According to r2SCAN+D4, tetragonal Pt2Ag5H4 (space group P4/mmm) has a volume of 12.5 Å³/atom.
According to r2SCAN+rVV10, tetragonal CaSO4 (space group I-42m) has a volume of 12.3 Å³/atom. In experiments on CaSO4 (Cmcm), the volume is 12.72 Å³/atom (diffraction).
At the r2SCAN level, monoclinic Cs3Y2ScSe3S3 (space group Cm) shows a volume of 29.8 Å³/atom.
At the r2SCAN level, cubic Fe3Zn (space group Pm-3m) shows a volume of 12.1 Å³/atom.
According to r2SCAN+D4, W4P3Te2 (space group R3m) has a volume of 17.8 Å³/atom.
According to r2SCAN, orthorhombic Y5Bi2O6F9 (space group Aem2) has a volume of 13.6 Å³/atom.
At the r2SCAN level, tetragonal Hf4CoSi (space group P4/mcc) shows a volume of 18.2 Å³/atom.
According to r2SCAN, tetragonal Zr4O5N2 (space group I4cm) has a volume of 11.9 Å³/atom.
At the HSE06 level, Cs8TlPb6BiO12 (space group P1) shows a volume of 28.0 Å³/atom.
According to r2SCAN, monoclinic ordered Mg2.5Zn0.5Sb2 (space group Pm) has a volume of 25.4 Å³/atom.
At the r2SCAN level, orthorhombic Ca2TiO3 (space group Immm) shows a volume of 13.3 Å³/atom.
According to r2SCAN, hexagonal LiNbTcN3 (space group P6_3mc) has a volume of 9.9 Å³/atom.
According to r2SCAN, tetragonal Li2CdCl4 (space group P4_122) has a volume of 21.5 Å³/atom.
According to r2SCANh, orthorhombic Be3P2 (space group Ibam) has a volume of 13.5 Å³/atom.
According to HSE06, NbNS (space group R-3m) has a volume of 17.1 Å³/atom.
According to r2SCAN+rVV10, orthorhombic Rb2PtAs2 (space group Cmcm) has a volume of 30.0 Å³/atom.